First-principles data

Task: estimate the DFT (r2SCAN) result for InSbTe₂ in C2/m, No. 12 (at 1 GPa).
Answer: unit-cell parameter a 18.55 Å, b lattice parameter 4.245 Å, lattice parameter c 7.400 Å, ρ_calc 5.612 g/cm³, mean nearest-neighbour distance 2.877 Å and minimum distance from Te to its nearest neighbors 2.843 Å

Task: estimate the DFT (r2SCAN) result for Ag₂Cu₂AlInGa₂Se₄Te₄ in C2, No. 5 (+2% biaxial strain in the (100) plane).
Answer: unit-cell parameter a 8.431 Å, b lattice parameter 12.07 Å, lattice parameter c 8.640 Å, ρ_calc 5.479 g/cm³, mean nearest-neighbour distance 2.538 Å and minimum distance from Ag to its nearest neighbors 2.653 Å

Task: estimate the HSE06+D3 result for WS₂ in P6̄m2, No. 187.
Answer: unit-cell parameter a 3.143 Å, lattice parameter c 6.788 Å, ρ_calc 7.091 g/cm³, mean nearest-neighbour distance 2.391 Å, minimum distance from W to its nearest neighbors 2.391 Å and first-shell W bond distance (max.) 2.391 Å
In the lab, WS2 (hexagonal, P63/mmc) shows a density of 7.5 g/cm³ (298 K).

Q: What does DFT (r2SCAN) give for TaVPt4Ni2 in C222?
A: The unit-cell parameter a is 5.354 Å, the b lattice parameter is 7.852 Å, the lattice parameter c is 5.356 Å, the ρ_calc is 16.66 g/cm³ and the mean nearest-neighbour distance is 2.660 Å.

Task: estimate the DFT (r2SCAN) result for C15 HfFe₂.
Answer: unit-cell parameter a 7.033 Å, ρ_calc 11.08 g/cm³ and mean nearest-neighbour distance 2.629 Å
Experimentally, it has a = 7.02 Å.

Q: What does DFT (r2SCAN) give for TcPt₃O₆ in Cmmm, No. 65?
A: The unit-cell parameter a is 6.743 Å, the b lattice parameter is 9.798 Å, the lattice parameter c is 3.426 Å, the ρ_calc is 11.43 g/cm³, the mean nearest-neighbour distance is 2.018 Å and the minimum distance from O to its nearest neighbors is 1.980 Å.

Task: estimate the DFT (r2SCAN) result for TaMoRu2Ni2Si6 in Cm.
Answer: unit-cell parameter a 13.60 Å, b lattice parameter 3.916 Å, lattice parameter c 6.788 Å, ρ_calc 7.125 g/cm³, mean nearest-neighbour distance 2.409 Å and lattice parameter β (conventional cell) 99.50 degrees

Task: estimate the DFT (PBEsol) result for Mn₅Ir₄ in I4/mmm, No. 139 (at 6 GPa) (remark: not the ground state; doubtful: the run may have ended in a false, metastable or unconverged electronic or spin state).
Answer: unit-cell parameter a 7.736 Å, lattice parameter c 3.608 Å, ρ_calc 16.05 g/cm³, mean nearest-neighbour distance 2.475 Å, minimum distance from Ir to its nearest neighbors 2.560 Å and first-shell Ir bond distance (max.) 2.619 Å

Task: estimate the DFT (r2SCAN) result for Ru2Co3PtAl6 in P4/mmm.
Answer: unit-cell parameter a 2.948 Å, lattice parameter c 17.32 Å, ρ_calc 8.118 g/cm³ and mean nearest-neighbour distance 2.508 Å

Task: estimate the DFT (r2SCAN) result for Ir3Al in I4/mcm (at 10 GPa).
Answer: unit-cell parameter a 5.193 Å, lattice parameter c 8.105 Å, ρ_calc 18.35 g/cm³, mean nearest-neighbour distance 2.511 Å, minimum distance from Al to its nearest neighbors 2.482 Å and first-shell Al bond distance (max.) 2.596 Å

Task: estimate the r2SCAN+D3(BJ) result for CuS₂TaO₇ in Cmcm, No. 63 (remark: doubtful: two programs disagree under rev-vdW-DF2).
Answer: unit-cell parameter a 11.06 Å

Task: estimate the DFT (r2SCAN) result for Bi2Te3 in R-3m.
Answer: unit-cell parameter a 4.437 Å, lattice parameter c 29.58 Å, ρ_calc 7.909 g/cm³ and mean nearest-neighbour distance 3.145 Å
As measured, it has a = 4.38, c = 30.45 Å (tetradymite, 298 K) and a density of 7.86 g/cm³ (tetradymite structure, from X-ray cell).

Task: estimate the r2SCAN+D3(BJ) result for C₄HClN₂S₂ in P2₁/c, No. 14.
Answer: unit-cell parameter a 7.596 Å, b lattice parameter 11.16 Å, lattice parameter c 7.975 Å, ρ_calc 1.815 g/cm³, mean nearest-neighbour distance 1.351 Å and lattice parameter β (conventional cell) 107.0 degrees

Q: What does r2SCAN+rVV10 give for W₂MnTe₄Se₂ in P3m1, No. 156 (remark: not the ground state)?
A: The unit-cell parameter a is 3.532 Å, the lattice parameter c is 20.78 Å, the ρ_calc is 8.072 g/cm³ and the mean nearest-neighbour distance is 2.655 Å.

Task: estimate the hybrid DFT (HSE06) result for vacancy-ordered double perovskite Rb₂SeBr₆ (at 2 GPa).
Answer: unit-cell parameter a 10.31 Å, ρ_calc 4.415 g/cm³, mean nearest-neighbour distance 2.789 Å, minimum distance from Rb to its nearest neighbors 3.647 Å, first-shell Rb bond distance (max.) 3.647 Å and ΔV/V -11.81 %

Task: estimate the rVV10 result for C₄H₁₀Se in P2₁, No. 4 (at 1 GPa).
Answer: unit-cell parameter a 5.116 Å, lattice parameter c 10.43 Å, ρ_calc 1.771 g/cm³, mean nearest-neighbour distance 1.151 Å, minimum distance from Se to its nearest neighbors 1.490 Å and first-shell Se bond distance (max.) 1.490 Å

Task: estimate the HSE06+D3 result for GaSF in P3m1, No. 156 (at 0.5 GPa).
Answer: unit-cell parameter a 3.635 Å, lattice parameter c 5.036 Å, ρ_calc 3.480 g/cm³, mean nearest-neighbour distance 1.935 Å and ΔV/V -1.677 %

Q: What does r2SCAN+rVV10 give for ScGe₂SbTe₅ in P3m1, No. 156?
A: The unit-cell parameter a is 4.204 Å, the lattice parameter c is 17.10 Å, the ρ_calc is 6.029 g/cm³, the mean nearest-neighbour distance is 2.922 Å, the minimum distance from Sc to its nearest neighbors is 2.877 Å and the first-shell Sc bond distance (max.) is 3.028 Å.

Task: estimate the hybrid DFT (HSE06) result for Al2WO6 in P-31m.
Answer: unit-cell parameter a 4.749 Å, lattice parameter c 4.271 Å, ρ_calc 6.645 g/cm³ and mean nearest-neighbour distance 1.896 Å

Q: What does DFT (PBEsol) give for FeCdGa5 in Ama2?
A: The unit-cell parameter a is 8.676 Å, the b lattice parameter is 6.685 Å, the lattice parameter c is 7.640 Å, the ρ_calc is 7.748 g/cm³ and the mean nearest-neighbour distance is 2.517 Å.

Task: estimate the r2SCAN+D3(BJ) result for NbMo2Se4Te2 in P-6m2 (-0.8% uniaxial strain along [11-20]).
Answer: unit-cell parameter a 3.384 Å, lattice parameter c 20.95 Å, ρ_calc 6.881 g/cm³, mean nearest-neighbour distance 2.619 Å, minimum distance from Te to its nearest neighbors 2.779 Å and first-shell Te bond distance (max.) 2.780 Å

Task: estimate the hybrid DFT (HSE06) result for BN in F-43m.
Answer: unit-cell parameter a 3.598 Å, ρ_calc 3.539 g/cm³, mean nearest-neighbour distance 1.558 Å, minimum distance from N to its nearest neighbors 1.558 Å and first-shell N bond distance (max.) 1.558 Å
In the lab, it shows a = 3.6 Å (cubic) and a density of 3.45 g/cm³ (zincblende, 298 K).

Task: estimate the r2SCAN+D3(BJ) result for C₁₄H₈N₂ in P2₁, No. 4 (remark: doubtful: two programs disagree under rVV10).
Answer: unit-cell parameter a 3.750 Å
As measured, it has a = 3.78, b = 11.368, c = 12.089 Å (single crystal, 173 K, single-crystal diffraction, on the paper's own axes).

Q: What does DFT (r2SCAN) give for CrRuIrGa in R3m, No. 160 (-2% uniaxial strain along [1-100])?
A: The unit-cell parameter a is 4.183 Å, the lattice parameter c is 10.42 Å, the ρ_calc is 12.93 g/cm³, the mean nearest-neighbour distance is 2.553 Å, the minimum distance from Ru to its nearest neighbors is 2.550 Å and the first-shell Ru bond distance (max.) is 2.611 Å.

Task: estimate the DFT (r2SCAN) result for SrCaZrVO₆ in F4̄3m, No. 216.
Answer: unit-cell parameter a 7.941 Å, ρ_calc 4.853 g/cm³ and mean nearest-neighbour distance 2.104 Å

Task: estimate the rev-vdW-DF2 result for 1T-VTe2 in P-3m1 (-1.5% biaxial strain in the (0001) plane).
Answer: unit-cell parameter a 3.563 Å, lattice parameter c 6.755 Å, ρ_calc 6.847 g/cm³, mean nearest-neighbour distance 2.688 Å, minimum distance from Te to its nearest neighbors 2.688 Å and first-shell Te bond distance (max.) 2.688 Å
Measurements on unstrained VTe2 (CdI2 type, P-3m1) find a = 3.689, c = 6.405 Å.

Q: What does DFT (r2SCAN) give for Hf5Al2N3 in R-3m?
A: The unit-cell parameter a is 3.175 Å, the lattice parameter c is 50.85 Å, the ρ_calc is 11.09 g/cm³ and the mean nearest-neighbour distance is 2.380 Å.

Q: What does DFT (r2SCAN) give for Sn₂P₃O₁₀ in Cm, No. 8 (remark: doubtful)?
A: The unit-cell parameter a is 5.617 Å.

Task: estimate the r2SCAN+D3(BJ) result for Os₃O₆Br₅Cl in Fmm2, No. 42.
Answer: unit-cell parameter a 5.247 Å, b lattice parameter 15.72 Å, lattice parameter c 14.86 Å, ρ_calc 5.968 g/cm³, mean nearest-neighbour distance 2.101 Å and minimum distance from O to its nearest neighbors 1.853 Å

Task: estimate the hybrid DFT (HSE06) result for Rb₂FeF₅ in P4/mmm, No. 123 (-3% uniaxial strain along [001]).
Answer: unit-cell parameter a 6.366 Å, lattice parameter c 3.847 Å, ρ_calc 3.427 g/cm³, mean nearest-neighbour distance 2.187 Å, minimum distance from F to its nearest neighbors 1.923 Å and first-shell F bond distance (max.) 1.923 Å

Task: estimate the r2SCAN+rVV10 result for MoW₃Te₈ in Imm2, No. 44 (+2% biaxial strain in the (010) plane).
Answer: unit-cell parameter a 3.617 Å, b lattice parameter 28.17 Å, lattice parameter c 6.265 Å, ρ_calc 8.679 g/cm³, mean nearest-neighbour distance 2.739 Å and minimum distance from W to its nearest neighbors 2.736 Å

Task: estimate the DFT (r2SCAN) result for GaAl₃BP₅ in R3m, No. 160.
Answer: unit-cell parameter a 3.746 Å, lattice parameter c 46.29 Å, ρ_calc 2.802 g/cm³, mean nearest-neighbour distance 2.246 Å, minimum distance from B to its nearest neighbors 1.971 Å and first-shell B bond distance (max.) 1.971 Å